Calculated properties

Task: estimate the GGA-PBEsol result for tetragonal NaPPt<sub>3</sub> (P4/nmm, #129).
Answer: modulus of rigidity 59 GPa and E-modulus 158 GPa

Task: estimate the r2SCAN+rVV10 result for trigonal indium monosulfide (InS) (P-3m1, #164).
Answer: modulus of rigidity 17 GPa and E-modulus 43 GPa

Q: What does r2SCAN+rVV10 give for orthorhombic Au<sub>2</sub>Zn<sub>3</sub> (Fdd2, #43)?
A: The modulus of rigidity is 18 GPa and the E-modulus is 52 GPa.

Q: What does r2SCAN+rVV10 give for tetragonal Bi<sub>5</sub>Cl<sub>4</sub>IO<sub>5</sub> (P4/ncc, #130)?
A: The modulus of rigidity is 19 GPa and the E-modulus is 48 GPa.

Q: What does r²SCAN give for orthorhombic B<sub>4</sub>MoTi (Immm, #71)?
A: The modulus of rigidity is 228 GPa and the E-modulus is 543 GPa.

Task: estimate the r²SCAN result for CsYNi4Hf4Te10 (Cm).
Answer: modulus of rigidity 9 GPa and E-modulus 24 GPa

Task: estimate the r²SCAN result for Sc2ZrN3 (I4/mmm).
Answer: modulus of rigidity 177 GPa and E-modulus 423 GPa

Task: estimate the r²SCAN result for tetragonal AlC<sub>2</sub>Ta (I-42d, #122).
Answer: modulus of rigidity 74 GPa and E-modulus 195 GPa

Task: estimate the GGA-PBEsol result for fluorite-type CuAl2 (Fm-3m).
Answer: modulus of rigidity 58 GPa and E-modulus 148 GPa
Experiment gives CuAl2 (I4/mcm) a shear modulus of 41.4 GPa (4.2 K, ultrasonic pulse-echo). Experiment gives CuAl2 (theta phase, I4/mcm) a Young's modulus of 109.9 GPa (4.2 K, pulse-echo-overlap ultrasound).

Q: What does r²SCAN give for monoclinic Ga<sub>4</sub>NbO<sub>8</sub> (C2/m, #12)?
A: The modulus of rigidity is 74 GPa and the E-modulus is 192 GPa.

Task: estimate the r²SCAN result for tetragonal CdHfIn<sub>2</sub>N<sub>4</sub> (I-42m, #121).
Answer: modulus of rigidity 48 GPa and E-modulus 130 GPa

Task: estimate the r²SCAN result for cubic GAG (Gd<sub>3</sub>Al<sub>5</sub>O<sub>12</sub>) (Ia-3d, #230).
Answer: modulus of rigidity 109 GPa and E-modulus 273 GPa